Formula; Space group; Case; expt.; Method; Remark; Result
ordered Al0.5Ga0.5N; No. 166; -; -; r2SCAN-L; -; volume 8.9 Å³ per atom
InCdLiSe3; No. 8; (010) in-plane biaxial strain of +2%; -; MACE-MPA-0 (machine-learned potential); -; "total energy per atom referenced to zero strain 4.009 meV atom⁻¹; avg. in-plane stress (+ = tension) 1.128 GPa"
triclinic WCuO4; No. 2; -; -; HSE06; -; net spin moment 0.17 μ_B/atom
Ni2PtGe; No. 119; -; -; PBEsol; -; "electronic density of states near the Fermi level (within about 0.2 eV) 0.713 states/eV per atom; average electron speed at the Fermi level 3.618 10⁵ m/s"
Co2Pt2PdNi; P4mm; -; -; PBEsol; -; volume 12.8 Å³ per atom
AlKSiO4; No. 82; (001) in-plane biaxial strain of -1.5%; -; r2SCAN0; -; "calculated minimum direct band gap 7.533 eV; median photon energy of the optical transitions 16.26 eV"
Ti5Co7; P-3m1; -; -; SevenNet-l3i5 (machine-learned potential); -; bulk modulus 193 GPa
TlCuTiSe3; P21/m; -; -; r2SCAN; -; average electron effective mass 1.15 m_0
NiTaTiSi5; No. 123; -; -; r2SCAN; -; volume 13.5 Å³ per atom
Cd3Be2SSe4; No. 119; (001) in-plane biaxial strain of +1.5%; -; GW (G₀W₀@PBEsol); -; calculated minimum direct band gap 1.869 eV
Ba2Au3Pb4As; P-4m2; -; -; PBEsol; doubtful; electronic density of states near the Fermi level (within about 0.2 eV) 0.477 states/eV per atom
Ga3ZnLa; No. 119; -; -; HSE06; -; electronic density of states near the Fermi level (within about 0.2 eV) 0.197 states/eV per atom
GeSi3O8; P2/m; on the lattice of SnSi3O8; -; r2SCAN; -; "mean distance to the closest neighbouring atom 1.830 Å; average distance from the Ge site to its 6 nearest neighbors 1.912 Å"
Te2Se; No. 160; -; -; PET-OMat-S+D3(BJ) (machine-learned potential); -; volume 29.4 Å³ per atom
Mo6W; No. 12; +1.6% (001) biaxial strain, out-of-plane dimension fixed; -; r2SCAN; -; "electronic density of states near the Fermi level (within about 0.2 eV) 0.588 states/eV per atom; total energy per atom referenced to zero strain 14.88 meV atom⁻¹; avg. in-plane stress (+ = tension) 9.440 GPa"
NiPb2F6; No. 164; -; -; PBEsol+U; without LO-TO splitting; top zone-centre optical mode 488 cm^-1
SiSb4Te7; No. 164; -; -; PET-MAD-S 1.6 (machine-learned potential); doubtful: it includes the strain energy of another functional's geometry; ΔH_f -0.08 eV/atom
Al3Pt2Nb; No. 123; -; -; SCAN; -; volume 14.8 Å³ per atom
HfRb4S4; No. 121; external pressure of 1 GPa; -; LDA; -; calculated minimum direct band gap 2.622 eV
CaBr2; No. 62; -; -; CHGNet 0.3.0+D3(BJ) (machine-learned potential); doubtful: it relaxed to a cell whose proportions differ from the given one's by over 8%; "isotropic shear modulus μ (Hill approximation) 3.96 GPa; E_Hill 10.96 GPa; Poisson's ratio ν_H in the Hill approximation 0.385; aggregate compressional wave velocity V_P 2.503 km/s; isotropic aggregate V_S 1.081 km/s; Debye temperature (elastic) 113.7 K"
ordered Hg0.6Zn0.4S; No. 160; (11-20) in-plane biaxial strain of +1%; -; Stillinger-Weber (force field); -; "total energy per atom referenced to zero strain 1.732 meV atom⁻¹; avg. in-plane stress (+ = tension) 1.183 GPa"
CdPbSe2; No. 122; -; -; PBEsol; -; ΔH_f -0.39 eV/atom
AgSb2Br12; No. 2; (001) in-plane biaxial strain of -1.2%; -; HSE06+D3(BJ); -; electronic density of states near the Fermi level (within about 0.4 eV) 0.236 states/eV per atom
Zn6AuMn; No. 123; moments aligned ferromagnetically; -; r2SCAN; -; "electronic density of states near the Fermi level (within about 0.4 eV) 0.287 states/eV per atom; spin polarization around the Fermi energy -23.76 %; largest local magnetic moment (spin contribution) 3.498 Bohr magnetons"
HfSTe; No. 11; -; -; rev-vdW-DF2; -; "electronic density of states near the Fermi level (within about 0.2 eV) 0.124 states/eV per atom; total energy with respect to the R-3m structure -3.12 meV atom⁻¹"
Al4FeMn3; No. 123; -; -; PBEsol; -; "cell length a 2.832 Å; unit cell dimension c 12.19 Å; mass density 5.582 g cm⁻³; mean distance to the closest neighbouring atom 2.498 Å"
Ru3IrZr2; No. 166; (0001) in-plane biaxial strain of -0.75%; -; PBEsol; -; "total energy per atom referenced to zero strain 2.797 meV atom⁻¹; avg. in-plane stress (+ = tension) -3.280 GPa"
ordered Cd0.8Zn0.2S; No. 119; (001) in-plane biaxial strain of -0.8%; -; LDA; -; calculated minimum direct band gap 1.020 eV
SnGaKS4; No. 82; -; SnGaKS4 (cubic, Pa-3): band gap 2.1 eV; WC; -; calculated band gap 2.43 eV
Co5IrSc6; No. 65; uniaxial strain ε = +3% along [001]; -; r2SCAN; -; "electronic density of states near the Fermi level (within about 0.4 eV) 0.511 states/eV per atom; spin polarization around the Fermi energy -16.33 %; largest local magnetic moment (spin contribution) 1.191 Bohr magnetons"
RbLiCuAs; P21/m; +1% biaxial strain in the (001) plane; -; TASK; -; average electron effective mass 0.35 m_0
NpCl3; P63/m; -; volume 25.36 Å³/atom (diffraction); HSE06; -; volume 25.7 Å³ per atom